{"compound": "Mg4Cu4S5Se3", "space_group": "R3m", "method": "PET-OMat-S (machine-learned potential)", "Voigt–Reuss–Hill shear modulus [GPa]": 8.35, "E_Hill [GPa]": 23.93, "elastic stiffness constant C11 [GPa]": 79.91, "elastic stiffness constant C12 [GPa]": 51.27, "elastic stiffness constant C13 [GPa]": 43.53, "elastic stiffness constant C33 [GPa]": 92.44}
{"compound": "LaLuTa2O8", "space_group": "C2", "method": "MACE-MPA-0+D3(BJ) (machine-learned potential)", "Voigt–Reuss–Hill shear modulus [GPa]": 66.77, "E_Hill [GPa]": 175.0, "Voigt-Reuss-Hill Poisson ratio ν_VRH": 0.310, "longitudinal sound velocity vl (polycrystalline) [km/s]": 5.273, "aggregate shear-wave velocity VS [km/s]": 2.765, "Debye temperature from elastic wave velocities [K]": 394.3}
{"compound": "L12 Fe3Ni", "method": "MACE-MPA-0 (machine-learned potential)", "Voigt–Reuss–Hill shear modulus [GPa]": 46.36, "E_Hill [GPa]": 124.5, "elastic stiffness constant C11 [GPa]": 152.1, "elastic stiffness constant C12 [GPa]": 121.2, "elastic stiffness constant C44 [GPa]": 92.70, "Voigt-Reuss-Hill Poisson ratio ν_VRH": 0.342}
{"compound": "In4Ga2SbAs5", "space_group": "C2", "method": "PET-OMat-S (machine-learned potential)", "Voigt–Reuss–Hill shear modulus [GPa]": 26.71, "E_Hill [GPa]": 67.76}
{"compound": "Cd2SnO4", "space_group": "Fd-3m", "method": "DFT (r2SCAN)", "Voigt–Reuss–Hill shear modulus [GPa]": 41.05, "E_Hill [GPa]": 112.7, "energy difference ΔE with respect to the Pbam phase [meV per atom]": 131.7, "Voigt-Reuss-Hill Poisson ratio ν_VRH": 0.373, "longitudinal sound velocity vl (polycrystalline) [km/s]": 5.417}
{"compound": "Ga3PAs2", "space_group": "P3m1", "method": "PET-OMAD-S (machine-learned potential)", "Voigt–Reuss–Hill shear modulus [GPa]": 38.33, "E_Hill [GPa]": 96.91, "elastic stiffness constant C11 [GPa]": 128.6, "elastic stiffness constant C12 [GPa]": 43.54, "elastic stiffness constant C13 [GPa]": 34.00, "elastic stiffness constant C33 [GPa]": 135.8}
{"compound": "cubic HfO2", "space_group": "Fm-3m", "method": "PET-OMat-S (machine-learned potential)", "Voigt–Reuss–Hill shear modulus [GPa]": 116.3, "E_Hill [GPa]": 301.6, "elastic stiffness constant C11 [GPa]": 559.4, "elastic stiffness constant C12 [GPa]": 91.23, "elastic stiffness constant C44 [GPa]": 69.82, "Voigt-Reuss-Hill Poisson ratio ν_VRH": 0.297, "measured": "HfO2 (P21/c): shear modulus 109.2 GPa (powder, sonic resonance at room temperature); HfO2 (monoclinic, P21/c): Young's modulus 240 GPa (298 K); HfO2 (phase not stated): Poisson's ratio 0.25 (bulk value)"}
{"compound": "Pt2Ir2GeSi3", "space_group": "Pm", "method": "MACE-MPA-0 (machine-learned potential)", "Voigt–Reuss–Hill shear modulus [GPa]": 79.65, "E_Hill [GPa]": 209.9}